First-principles data

PBEsol predicts that tetragonal RhPt2Sn (space group P4/mmm) has a heat of formation of -0.39 eV/atom.
PET-OMAD-S+D3(BJ) (machine-learned potential) predicts that Rb2InGaH4 (space group Amm2) has a mean atomic volume of 19.8 Å3/atom.
r²SCAN gives tetragonal BaNi2Pb2O7 (space group I4/mmm) (remark: not the ground state; without LO-TO splitting) a maximum zone-center phonon frequency (no LO-TO splitting) of 645 1/cm.
LDA gives trigonal CsRb2Cl3 (space group P-3m1) (remark: doubtful) a directional harmonic mean hole mass ⟨1/m_h*⟩⁻¹ of 1.661 m₀.
In the lab, unstrained ZnS (16-layer polytype, P63mc) shows a volume of 19.78 Å³/atom (diffraction). r²SCAN gives ZnS (space group P63mc) (+2% biaxial strain in the (0001) plane) a mean atomic volume of 20.1 Å3/atom.
PET-OMAD-S (machine-learned potential) gives CuAu-ordered GaAlN2 (at 8 GPa) a mean atomic volume of 10.5 Å3/atom.
r2SCAN+rVV10 predicts that Sc3FeO (space group Pm-3m) (-1% biaxial strain in the (111) plane) has a DOS within ~0.2 eV of E_F of 0.918 states/eV per atom, a spin polarisation near the Fermi level of 40.25 %, a highest spin moment of any atom of 2.838 μ_B, a ΔE vs. the undeformed cell of 2.188 meV per atom and an average of the two in-plane principal stresses (tension taken as positive) of -2.286 GPa.
r²SCAN gives trigonal Mo2Fe (space group P-3m1) (at 2.5 GPa) a lowest zone-center optical phonon frequency (negative if imaginary) of 152.4 1/cm.